DFT results

Within PET-OMAD-S (machine-learned potential), In4PAs3 in Pmm2 is found to have a heat of formation of -0.2 eV per atom.
Within RPBE, a neutral C-site vacancy (V_C) (site 2 of 3) in SiC7 in P-42m (under -1% of biaxial strain in the (001) plane, 32-atom cell, C-rich) (remark: doubtful: it includes the strain energy of another functional's geometry) is found to have a defect formation enthalpy ΔHf of 3.1 eV.
A neutral N vacancy (next to 1 Al and 5 Sc) in Sc3AlN4 in C2/m (32-atom cell, from the pure elements) was studied in r2SCAN (remark: doubtful: it includes the strain energy of another functional's geometry), where its defect formation enthalpy ΔHf equals 4.0 eV.
A (1 1 1)-oriented surface of PdSe2 in Pa-3 (10.9 Å film) was studied in PBEsol, where its calculated band gap equals 0.0 eV. When bulk PdSe2 (layered pentagonal, Pbca) is measured, the band gap is 0.5 eV (optical transmission and reflection).
A two-dimensional crystal of GeCrTe3 was studied in PBEsol, where its ionization potential equals 5.0 eV.
Within PBEsol, a Hg atom occupying an Al lattice site (Hg_Al) in Al2AsPO8 in I-4 (1 in 4) is found to have a total spin moment ms of the cell of 1 μ_B and a maximum local spin moment of 0.188 μ_B.
Within PET-OMAD-S (machine-learned potential), As substituting for S in wurtzite ZnS in P63mc (1 in 18) is found to have a substitutional energy of 2.4 eV.
Within PBEsol, a (11-20)-oriented surface of Al3AsSb2 in P3m1 (8.5 Å film) is found to have a surface formation energy of 0.6 J/m².
A (0001)-oriented surface of MgGeO3 ilmenite (18.6 Å film) was studied in LDA, where its ionization potential equals 6.2 eV.
Within PBE+D3(BJ), a two-dimensional crystal of BiSb5Te9 in Cm (1 layer) is found to have an electron affinity of 4.2 eV.
A (0 0 1)-oriented surface of TiGeSi in C2/c (8.6 Å film) was studied in PET-OMat-S (machine-learned potential), where its surface formation energy equals 1.5 J/m².
The (11-20) surface of GaAlN2 in R3m (9.4 Å film) was studied in LAK, where its calculated band gap equals 2.6 eV.
A Ga atom occupying an Al lattice site (Ga_Al) in wurtzite AlP in P63mc (1 in 18) was studied in PBEsol, where its substitutional energy equals 0.4 eV.
A (010) film of SnSiO4 (about 9 Å thick ({100} on the underlying tetragonal axes), with Se for the outermost O) was studied in HSE06, where its electron affinity equals 4.4 eV.
A sheet of InGaS2 in R3m (2 layers) was studied in r2SCAN+rVV10 (remark: doubtful), where its electron affinity equals 4.1 eV.
Within PBEsol, AlIn3 in I4/mmm (remark: doubtful) is found to have a density of electronic states g(E) within roughly 0.4 eV on either side of the Fermi level of 0.425 states/eV per atom.
A two-dimensional crystal of HfSnSe4 in C2/m (1 layer) was studied in PBE+D3(BJ), where its ⟨dNN⟩ equals 2.689 Å, its geometric thickness (center to center of the outermost atoms) equals 3.205 Å, its a equals 3.714 Å and its unit-cell parameter b equals 6.694 Å.
A Co atom occupying an Ir lattice site (Co_Ir) in IrAgSi2 in Pmn21 (12.5% Co) was studied in PBEsol, where its density of electronic states g(E) within roughly 0.4 eV on either side of the Fermi level equals 0.358 states/eV per atom.
A neutral Te-on-W antisite in WMoS2Te2 in Pmn21 (24-atom cell) was studied in PBE+D3(BJ), where its avg. 1NN radial relaxation around the defect (+ outward, − inward) equals 0.189 Å and its greatest distance moved by any host atom equals 0.594 Å.
A (1 0 1)-oriented surface of cooperite (PtS) (9.2 Å film) was studied in PBEsol (remark: doubtful: it includes the strain energy of another functional's geometry), where its surface formation energy equals 1.0 J/m².
LiZn3 in P63/mmc was studied in PBEsol+D3(BJ) (remark: doubtful: it includes the strain energy of another functional's geometry), where its heat of formation equals -0.2 eV per atom.
Within LDA, the (100) surface of LaNi2SnSi in I4mm (8.5 Å film) is found to have a work function of 4.1 eV.
K5Cl3Br2 in Immm was studied in PBEsol, where its lowest optical phonon frequency at Γ (imaginary shown as negative) equals 46.44 cm^-1.
Within PBE, Cd2HfZrO6 in R3 is found to have a D_calc of 7.194 g/cm3, a ⟨dNN⟩ of 2.124 Å, an a of 5.640 Å, a unit-cell parameter c of 14.84 Å, an average nearest-neighbor distance around Zr (CN = 6) of 2.133 Å and an average nearest-neighbor distance around Hf (CN = 6) of 2.107 Å.